Task: estimate the PW91 result for a (110)-oriented surface of SiGeC2 (space group No. 123) (8.5 Å film) (remark: doubtful: it includes the strain energy of another functional's geometry).
Answer: surface formation energy 0.7 J/m²

Q: What does GGA-PBE give for Ge substituting for B in a sheet of BSb (1 in 16)?
A: The a-axis length is 3.747 Å, the out-of-plane distance between the outermost atoms is 1.658 Å, the mean dopant–neighbour distance over the 3 closest atoms is 2.678 Å and the relative variation of the area per atom is 0.531 %.

Task: estimate the r2SCAN+D3(BJ) result for a sheet of In2SeS (space group R3m) (2 layers).
Answer: EA 4.5 eV

Task: estimate the GGA-PBE result for Ti substituting for Hf (3-fold site) in Hf8C5 (space group R-3m) (1 in 16).
Answer: density of states N(E) averaged over approximately E_F ± 0.4 eV 0.411 states/eV per atom

Task: estimate the HSE result for a (100)-oriented surface of TaAs2 (space group No. 12) (12.3 Å film).
Answer: work function 5.0 eV

Q: What does PET-OMAD-S (machine-learned potential) give for Pt6SiGe2 (space group P-6)?
A: The ΔE_f is -0.5 eV per atom.

Q: What does GGA-PBE give for a sheet of CrBr3?
A: The EA is 4.8 eV.

Task: estimate the GGA-PBE result for Bi_{Sb} in Ga3PAsSb (space group No. 156) (1 in 4).
Answer: density of states N(E) averaged over approximately E_F ± 0.4 eV 0.053 states/eV per atom

Q: What does GGA-PBE give for K6Cl5Br (space group P2/m)?
A: The conduction-band effective mass is 0.44 mₑ.

Task: estimate the GGA-PBEsol result for a (001)-oriented surface of RuCo4 (space group No. 12) (15.8 Å film).
Answer: mean NN distance 2.425 Å, height difference between the highest and lowest nuclei in the film 14.60 Å and separation of the closest pair of atoms 2.404 Å

Q: What does r²SCAN give for Co3NiSi2 (space group No. 6)?
A: The density of states N(E) averaged over approximately E_F ± 0.4 eV is 0.526 states/eV per atom, the spin polarization near the Fermi level is -26.99 % and the largest atomic spin magnetic moment is 1.127 μ_B.

Task: estimate the PET-OMAD-S (machine-learned potential) result for Zn2SeTe (space group P3m1).
Answer: polycrystalline shear modulus in the Voigt-Reuss-Hill approximation 24.81 GPa, polycrystalline Young's modulus (Hill) 64.66 GPa, C11 90.32 GPa, C12 41.38 GPa, C13 30.62 GPa and C33 107.0 GPa

Q: What does r²SCAN give for neutral V_{S} (3-fold site) in Sr2SnS4 (space group No. 40) (28-atom cell)?
A: The largest displacement of a host atom is 0.378 Å.

Task: estimate the GGA-PBEsol result for SnGe2SSe2 (space group P3m1) (remark: without LO-TO splitting).
Answer: ω_max(Γ) 223 cm-1

Q: What does vdW-DF give for a neutral Se vacancy (next to 6 Sb) in GeSb2Se4 (space group R3m) (28-atom cell, from the pure elements) (remark: doubtful: it includes the strain energy of another functional's geometry)?
A: The formation energy E_f is 1.3 eV.

Task: estimate the PBE0@PBE result for Cd2Zn2SeTe3 (space group No. 25).
Answer: calculated maximum gap around the Fermi energy 1.988 eV and calculated energy of the lowest unoccupied state relative to the highest occupied state 1.988 eV

Task: estimate the r²SCAN result for a (110)-oriented surface of TiTaGe2Si2 (space group No. 22) (8.4 Å film) (remark: doubtful: it includes the strain energy of another functional's geometry).
Answer: surface formation energy 2.2 J/m²

Q: What does PET-OMAD-S (machine-learned potential) give for the (010) surface of In3PAsSb (space group Cm) (6.5 Å film)?
A: The surface formation energy is 0.5 J/m².

Q: What does GGA-PBE give for a (11-20)-oriented surface of TaNbCN (space group No. 160) (9.5 Å film)?
A: The mean NN distance is 2.106 Å, the height difference between the highest and lowest nuclei in the film is 7.864 Å and the separation of the closest pair of atoms is 2.041 Å.

Q: What does PBE0@PBE give for a (010)-oriented surface of M'-YTaO4 (16.6 Å film)?
A: The calculated bandgap energy is 6.7 eV.
Measurements on bulk YTaO4 (P2/c) find a band gap of 5.1 eV (powder, absorption edge and luminescence excitation).

Task: estimate the r2SCAN+rVV10 result for neutral Cd_{Mg} (site 3 of 4) in Mg4CdSe5 (space group No. 8) (30-atom cell, from the pure elements) (remark: doubtful: it includes the strain energy of another functional's geometry).
Answer: formation energy E_f 1.5 eV

Q: What does GGA-PBEsol give for neutral Vac_{Nb} (site 1 of 3) in NbVN2 (space group No. 174) (36-atom cell)?
A: The density of states N(E) averaged over approximately E_F ± 0.4 eV is 0.237 states/eV per atom.

Task: estimate the PBE+D3 result for a (11-20)-oriented surface of Ga5P4As (space group No. 160) (5.8 Å film).
Answer: valence band maximum below the vacuum level 5.2 eV

Task: estimate the PET-OMat-S (machine-learned potential) result for a (11-20)-oriented surface of Hg4ZnSe5 (space group No. 160) (4.3 Å film).
Answer: surface formation energy 0.1 J/m²